First-principles data

Calculations on Pd<sub>3</sub>In in Pm-3m, No. 221 (uniaxial strain ε = +2% along [001]) with optB88-vdW yield a lowest optical phonon frequency at Γ (imaginary shown as negative) of 106.7 cm^-1. Calculations on zinc-blende BeSe in F-43m (+2.4% biaxial strain in the (111) plane) with HSE06 yield a computed smallest direct gap of 4.976 eV, an E<sub>strain</sub> of 11.19 meV/atom and a mean in-plane stress σ<sub>∥</sub> (positive = tensile) of 4.272 GPa. Measurements on unstrained BeSe (zincblende, F-43m) find a smallest direct gap of 5.5 eV (direct gap at zone centre). With rVV10, we obtain for ordered Zr<sub>0.25</sub>Ti<sub>0.75</sub>F<sub>2</sub> in R3m, No. 160 an E<sub>f</sub> of -3.0 eV/atom. With PET-OMat-S (machine-learned potential), we obtain for Pt<sub>4</sub>Ag in C2/m, No. 12 a mean atomic volume of 16 Å^3/atom. Calculations on Pt<sub>2</sub>Zn<sub>2</sub>Ga in P-3m1, No. 164 with PBEsol yield an elastic stiffness constant C<sub>33</sub> of 245.0 GPa, an elastic stiffness constant C<sub>44</sub> of 27.48 GPa, a free-carrier plasma energy averaged over all directions of 6.751 eV, a ħω_p,ab of 7.140 eV, a c-axis Drude plasma frequency of 5.895 eV and an orientation-averaged ρλ product of 9.223 10⁻¹⁶ Ω m². With HSE06, we obtain for InVO<sub>4</sub>-III (under +1.5% shear between [010] and [001]) (remark: without LO-TO splitting) a highest-frequency Γ mode without LO–TO splitting of 978 cm^-1. As measured, unstrained InVO4 (Cmcm) has a highest zone-centre phonon of 918 cm⁻¹ (Raman). With r2SCAN0, we obtain for Ba2ZnO3 in Immm a computed bandgap of 3.1 eV. Calculations on B4PAsSb2 in R3m (-0.5% uniaxial strain along [11-20]) with PET-OMAD-S+D3(BJ) (machine-learned potential) yield an E<sub>strain</sub> of 0.233 meV/atom and a uniaxial stress σ (positive in tension) of -1.060 GPa.